Compound & Space group & Functional & Volume per atom [Å3/atom] & experimental value \\
\hline
ScGe2SbTe5 & P3m1 & rVV10 & 30.5 & - \\
KC & Immm, no. 71 & PBE+D3 & 26.0 & KC (C2/m): volume = 32.07 Å³/atom (diffraction) \\